Computed values

compound  symmetry  case  observed  theory  largest single-site spin moment (m_max) [μ_B]
Li4Mn5Fe3O16  Cm  -  -  PBE+U  4.300
KV2O5  Pmmn  -  -  PBE  0.611
Nd2CuO4  I4/mmm  -  ordered moment 1.3 μB (for Nd, roughly, at 0.4 K, by neutron scattering, on a single crystal)  HSE06  2.800
CrCl3  -  2D slab, on the lattice of CrBr3  -  HSEsol  3.021